First-principles data

With PBE+U, we obtain for Ti2CO6 [C222] (remark: doubtful) a conduction-band effective mass of 1.84 m_e.
With r2SCAN meta-GGA, we obtain for TiAl₂SrO₆ [R32, rhombohedral] (at 2.5 GPa) a hole effective mass (harmonic mean over directions) of 1.316 m_e.
With DFT (PBEsol), we obtain for a freestanding sheet of PtVS₂Se₂ (on the lattice of SnPtS2Se2) a largest atomic spin magnetic moment of 1.133 Bohr magnetons.
With PBE+D3(BJ), we obtain for SbTe [P-3m1, trigonal] a unit-cell edge length a of 4.295 Å, a c-axis length of 23.34 Å, a mass per unit volume of 6.663 g/cm^3, a mean distance to the closest neighbouring atom of 3.021 Å and a minimum distance from Sb to any other atom of 2.931 Å. As measured, it has a = 4.26, c = 23.9 Å (BiSe type).
Calculations on Pd₅CoFe₂ [P4/mmm, tetragonal] (+1.5% biaxial strain in the (100) plane) with DFT (PBEsol) yield a density of electronic states g(E) within roughly 0.2 eV on either side of the Fermi level of 0.715 states/eV per atom, a spin polarization ratio near the Fermi energy of -55.27 %, a largest atomic spin magnetic moment of 3.130 Bohr magnetons, a strain energy Es of 6.600 meV atom⁻¹ and a mean biaxial stress (tension positive) of 5.258 GPa.
With DFT (PBE), we obtain for InCd₂C [Cmcm, orthorhombic] a mass per unit volume of 6.667 g/cm^3, a mean distance to the closest neighbouring atom of 2.493 Å, a unit-cell edge length a of 3.994 Å, a unit cell dimension b of 21.12 Å, a c-axis length of 4.153 Å and a mean distance between the carbon site and the 6 closest atoms of 2.504 Å.
With DFT (PBEsol), we obtain for gallium orthoniobate [C2/m, monoclinic] (remark: doubtful) a hole effective mass (harmonic mean over directions) of 2.375 m_e.
Calculations on scandium oxysulphide [I4/mmm, tetragonal] with GW (G0W0@PBE) yield a computed bandgap of 3.3 eV.
Calculations on A15 PtNb₃ with DFT (PBE) yield a density of electronic states g(E) within roughly 0.2 eV on either side of the Fermi level of 1.212 states/eV per atom.
Calculations on GeC₂O₆ [C2, monoclinic] with MACE-MPA-0+D3(BJ) (machine-learned potential) yield a lowest zone-center optical phonon frequency (negative if imaginary) of 159.7 1/cm.
Calculations on Mn6RuPtN2 [P4/mmm] with DFT (PBE) (remark: doubtful) yield a ΔEf of -0.3 eV atom⁻¹.
Calculations on Ba2SbTaO6 [P4/mmm] with MACE-MPA-0 (machine-learned potential) yield a volume of 16 Å³/atom.
With r2SCAN meta-GGA, we obtain for hcp iridium a volume of 14 Å³/atom. As measured, Ir (Fm-3m) has a volume of 14.15 Å³/atom (diffraction).
Calculations on Zn₄CdSe₅ [I-4m2, tetragonal] with DFT (PBE) yield a ΔEf of -0.7 eV atom⁻¹.
With DFT (PBEsol), we obtain for WSnO₅ [Pm, monoclinic] (-1.6% biaxial strain in the (001) plane) a unit-cell edge length a of 3.728 Å, a unit cell dimension b of 3.706 Å, a c-axis length of 6.734 Å, a mass per unit volume of 6.867 g/cm^3, a mean distance to the closest neighbouring atom of 1.884 Å and a shortest bond length from O to its first coordination sphere of 1.785 Å.
With SevenNet-l3i5 (machine-learned potential), we obtain for Al₃ScO₆ [R-3, rhombohedral] a VRH shear modulus G of 106.2 GPa, an E_Hill of 265.2 GPa, a stiffness matrix element C11 of 391.6 GPa, a stiffness matrix element C12 of 127.2 GPa, a stiffness matrix element C13 of 66.91 GPa and a stiffness matrix element C33 of 303.0 GPa.